DFT (PBEsol) predicts that monoclinic FeSbO₄ (iron antimonate) (C2, No. 5) has a total magnetic moment per atom of 0.00 Bohr magnetons per atom.
GFN1-xTB (tight binding) gives GeSi5 (P3m1) (-1.2% uniaxial strain along [11-20]) a calculated E_gap of 0.31 eV.
DFT (LDA) predicts that hexagonal BaTiSe₃ (barium titanium selenide) (P6₃/mmc, No. 194) has a volume per atom of 23.9 Å³ per atom.
DFT (r2SCAN) predicts that HfPd2In (P4/mmm) (-0.75% uniaxial strain along [100]) has a calculated E_gap of 0.00 eV. As measured, unstrained HfPd2In (Heusler, Fm-3m) has a band gap of 0 eV (a metal, no gap).
DFT (r2SCAN) predicts that tetragonal BaAg₂GeSi (I4mm, No. 107) has a calculated E_gap of 0.00 eV.
DFT (r2SCAN) gives tetragonal HfW₂CrN₂ (P4mm, No. 99) a density of electronic states g(E) within roughly 0.2 eV on either side of the Fermi level of 0.345 states/eV per atom.
MACE-MPA-0 (machine-learned potential) gives cubic MnRhCoSi (F4̄3m, No. 216) (-3% biaxial strain in the (001) plane) a strain energy of 10.15 meV per atom and a mean in-plane stress (negative in compression) of -3.823 GPa.
PET-OMAD-S (machine-learned potential) predicts that tetragonal Ta₈Ru (I4/mmm, No. 139) has a volume per atom of 17.1 Å³ per atom.
GLLB-SC gives tetragonal LiAg₂TaSe₄ (I4̄, No. 82) (remark: doubtful) an effective mass of electrons of 0.71 m_e.
DFT (PBEsol) predicts that cubic TaIr (Pm3̄m, No. 221) has a volume per atom of 16.0 Å³ per atom. When TaIr (Pmma) is measured, the volume is 15.47 Å³/atom (diffraction).
hybrid DFT (HSE06) predicts that triclinic AgGa₃AsPSe₂ (P1, No. 1) has an energy relative to the ordered Pmm2 structure of -1.149 meV per atom.
HSE06+D3 gives monoclinic TiPt₂S₂Se₄ (Cm, No. 8) (+3% shear strain between [100] and [010]) a calculated minimum direct band gap of 1.210 eV, a strain energy of 2.637 meV per atom and a shearing stress (τ) of 1.358 GPa.
LAK predicts that tetragonal MgZrPd₂ (P4/mmm, No. 123) has a density of electronic states g(E) within roughly 0.2 eV on either side of the Fermi level of 0.666 states/eV per atom, an avg. Fermi velocity vF of 4.661 10⁵ m/s and a relative energy vs. the Fm3̄m polymorph of 29.17 meV per atom.
DFT (PBEsol) gives tetragonal Ga₂SSe₂ (I4₁md, No. 109) (at 2 GPa) a calculated minimum direct band gap of 1.854 eV.
optB86b-vdW predicts that tetragonal Sc₂ZrPd (P4/mmm, No. 123) (+1% biaxial strain in the (001) plane) (remark: doubtful: the average over energy may be far from the value at the Fermi level itself, and can even change the other way) has a density of electronic states g(E) within roughly 0.2 eV on either side of the Fermi level of 1.147 states/eV per atom.
hybrid DFT (HSE06) predicts that MgPd2Ag (P4/mmm) has a ΔEf of -0.57 eV/atom.